{"formula": "CuTe (copper monotelluride)", "sg": "P3m1", "xc": "r2SCAN+rVV10", "B0 [GPa]": 44}
{"formula": "Ta5Ni13Pd2", "sg": "Pmmn", "xc": "r2SCAN", "B0 [GPa]": 239}
{"formula": "Fe3Rh2Al", "sg": "P4/mmm", "xc": "r2SCAN", "B0 [GPa]": 203}
{"formula": "CuMn2CrO6", "sg": "C2/m", "xc": "r2SCAN", "B0 [GPa]": 91}
{"formula": "Zr4BN", "sg": "Cmmm", "xc": "r2SCAN", "B0 [GPa]": 153}
{"formula": "B3AsO6", "sg": "Pa-3", "xc": "r2SCAN", "B0 [GPa]": 14}
{"formula": "HfSn2", "sg": "Fddd", "xc": "r2SCAN+rVV10", "B0 [GPa]": 101}
{"formula": "Nb14CrB30", "sg": "P6/mmm", "xc": "r2SCAN", "B0 [GPa]": 288}
{"formula": "Ni3Mn3V4O16", "sg": "C2", "xc": "r2SCAN+U", "B0 [GPa]": 126}
{"formula": "Ca7Pb2Ge7F48", "sg": "R3", "xc": "r2SCAN", "B0 [GPa]": 13}
{"formula": "PrClF2", "sg": "P-3m1", "xc": "r2SCAN+rVV10", "B0 [GPa]": 45}
{"formula": "AlF3 (aluminium fluoride)", "sg": "Cmmm", "observed": "AlF3 (R-3c): bulk modulus = 53.06 GPa (powder, 295 K, diamond-anvil X-ray diffraction)", "xc": "r2SCAN", "B0 [GPa]": 88}
{"formula": "Sc2Fe3Co", "sg": "P-43m", "xc": "r2SCAN", "B0 [GPa]": 128}
{"formula": "CuIr2O6", "sg": "Cmmm", "xc": "r2SCAN", "B0 [GPa]": 232}
{"formula": "ilmenite-type zinc metasilicate", "sg": "R-3", "observed": "bulk modulus = 216 GPa (ilmenite, static compression XRD)", "xc": "r2SCAN", "B0 [GPa]": 215}
{"formula": "Ni24Ru3OsZn4", "sg": "Cmmm", "xc": "r2SCAN", "B0 [GPa]": 225}
{"formula": "orthorhombic silver aluminate", "xc": "r2SCAN", "B0 [GPa]": 122}
{"formula": "UHf3C4", "sg": "R-3m", "xc": "r2SCAN", "B0 [GPa]": 227}
{"formula": "Li4SiO4 (lithium orthosilicate)", "sg": "Cmcm", "xc": "r2SCAN", "B0 [GPa]": 98}
{"formula": "TiTc", "sg": "Pm-3m", "xc": "r2SCAN", "B0 [GPa]": 217}
{"formula": "Ba4Nb14O23", "sg": "Cmmm", "xc": "r2SCAN", "B0 [GPa]": 181}
{"formula": "kotoite-type cadmium orthoborate", "xc": "r2SCAN", "B0 [GPa]": 128}
{"formula": "CaYNi2Ga2", "sg": "P4mm", "xc": "PBEsol", "B0 [GPa]": 68}
{"formula": "HfCu2Si2", "sg": "P4/nmm", "xc": "r2SCAN", "B0 [GPa]": 145}
{"formula": "CuGa3Te5", "sg": "P213", "xc": "r2SCAN+rVV10", "B0 [GPa]": 33}
{"formula": "TiO2", "sg": "Pbca", "observed": "TiO2 (P42/mnm): bulk modulus = 213 GPa (Hill average of measured elastic constants)", "xc": "r2SCAN", "B0 [GPa]": 206}
{"formula": "Mn4CrO8", "sg": "C2/m", "xc": "r2SCAN+U", "B0 [GPa]": 102}
{"formula": "Nd5Zn4I", "sg": "P4/mmm", "xc": "r2SCAN+rVV10", "B0 [GPa]": 51}
{"formula": "Zr3PS4", "sg": "R-3m", "xc": "r2SCAN", "B0 [GPa]": 35}
{"formula": "KAgMgSiO4", "sg": "Pc", "xc": "r2SCAN", "B0 [GPa]": 78}
{"formula": "K2TiO3 (potassium metatitanate)", "sg": "Cmcm", "xc": "r2SCAN", "B0 [GPa]": 62}
{"formula": "Cs2MgGeCl6", "sg": "Amm2", "xc": "r2SCAN", "B0 [GPa]": 23}